{"formula": "BeAg2SiTe3S", "sg": "P1", "xc": "r²SCAN", "computed band gap [eV]": 1.51}
{"formula": "tetragonal BaLaFe2O6", "sg": "P4/mmm", "xc": "MS-B86bl", "magnetic moment [μB/atom]": 0.74}
{"formula": "monoclinic Ta2Nb7", "sg": "C2/m", "case": "at 4 GPa", "xc": "r²SCAN", "volume [Å³/atom]": 17.7}
{"formula": "tetragonal ordered Zr0.5Ti0.5FeIrGa", "sg": "P-4m2", "case": "P-4m2 order with 100% unlike pairs", "xc": "LDA", "density of states within about 0.4 eV of the Fermi level [states/eV per atom]": 0.382}
{"formula": "tetragonal Al2GeS", "sg": "I-42d", "case": "at 4 GPa", "xc": "r²SCAN", "hole mass (harmonic mean over directions) [m_e]": 0.539, "median energy of the optical transitions [eV]": 4.398}
{"formula": "K4CdCl6", "sg": "R-3c", "case": "-3% biaxial strain in the (0001) plane", "xc": "HSE06", "lattice constant a [Å]": 11.88, "lattice constant c [Å]": 15.32, "density [g/cm³]": 2.564, "mean distance to the nearest neighbour [Å]": 2.830, "shortest distance from Cd to its first shell of neighbours [Å]": 2.644, "longest distance from Cd to its first shell of neighbours [Å]": 2.644, "measured": "unstrained K4CdCl6 (R-3c): a = 11.87, c = 14.95 Å (diffraction), density 2.655 g/cm³ (single crystal, 293 K, flotation)"}
{"formula": "monoclinic CaOF", "sg": "C2/m", "xc": "HSEsol+SOC", "computed smallest direct gap [eV]": 6.420, "shear modulus (Hill average) [GPa]": 47.24, "Young's modulus (Hill average) [GPa]": 121.9, "Poisson's ratio (Hill average)": 0.290, "longitudinal speed of sound in a polycrystal [km/s]": 7.000, "transverse speed of sound in a polycrystal [km/s]": 3.803}
{"formula": "orthorhombic Nb3Ru4Ge4", "sg": "Immm", "xc": "GGA-PBEsol", "computed band gap [eV]": 0.00}
{"formula": "trigonal Cd5MgSe4Te2", "sg": "P3m1", "case": "+1.6% uniaxial strain along [11-20], other dimensions held", "xc": "GGA-PBEsol", "energy relative to the unstrained cell [meV/atom]": 1.290, "uniaxial stress, positive in tension [GPa]": 1.048}
{"formula": "Sc2GeN", "sg": "P63/mmc", "xc": "OFR2", "volume [Å³/atom]": 15.1}
{"formula": "tetragonal La2Cu3AlSn4", "sg": "P-4m2", "xc": "LDA", "density of states within about 0.2 eV of the Fermi level [states/eV per atom]": 0.238}
{"formula": "Ni9ZnIn2", "sg": "P4/mmm", "xc": "GGA-PBEsol", "density of states within about 0.4 eV of the Fermi level [states/eV per atom]": 1.188, "spin polarisation near the Fermi level [%]": -31.04, "largest spin moment on one atom [μB]": 0.458}